[r2SCAN] VWSi [F-43m, #216]: D(E) averaged from about 0.2 eV below to about 0.2 eV above E_F = 0.616 states/eV per atom, ⟨v_F⟩ = 3.975 10⁵ m/s, degree of spin polarisation around E_F = -21.54 %, maximum spin magnetic moment on a single atom = 1.516 μ_B
[r2SCAN] TiLi2Al [Fm-3m, #225]: elastic-constant Debye temperature T_D = 598.3 K
[PBE] rocksalt NbC (remark: doubtful): D(E) averaged from about 0.4 eV below to about 0.4 eV above E_F = 0.370 states/eV per atom
[PBE] HfNbC2 [P-3m1]: average volume per atom = 12.6 A^3/atom
[PBEsol] Si2GeSn [P-4m2], -2% biaxial strain in the (001) plane: lattice parameter a = 3.993 angstrom, cell length c = 5.883 angstrom, calculated density = 4.381 g/cm^3, ⟨d_NN⟩ = 2.448 angstrom, distance from germanium to the closest atom in its first coordination shell = 2.415 angstrom, d_max from Ge to its first coordination shell = 2.415 angstrom
[PBEsol] LiAu2Al [Fm-3m]: average volume per atom = 14.9 A^3/atom
[PBEsol] Zr2CN [P4/mmm, #123]: bulk modulus = 254 GPa
[PET-OMAD-S (machine-learned potential)] MoB2 [P63/mmc, #194]: formation energy from the elements = -0.42 eV atom⁻¹; vs experimental value: MoB2 (phase not stated): formation enthalpy = -23 kcal/mol (298 K)
[r2SCAN] AlIn2N2P [I-4m2, #119]: formation energy from the elements = -0.45 eV atom⁻¹
[PBEsol] xenotime-type LuPO4 (remark: without LO-TO splitting): highest optical phonon frequency at Γ = 1041 cm⁻¹; vs experimental value: highest zone-centre phonon = 1067 cm⁻¹ (295 K, micro-Raman)
[PBEsol] VNi2 [Immm], on the lattice of VPt2: D(E) averaged from about 0.2 eV below to about 0.2 eV above E_F = 1.154 states/eV per atom, ⟨v_F⟩ = 2.705 10⁵ m/s
[PET-OMat-S (machine-learned potential)] ordered PtGe0.5Si0.5 [P4/mmm, #123]: lowest zone-center optical phonon frequency (negative if imaginary) = -40.87 cm⁻¹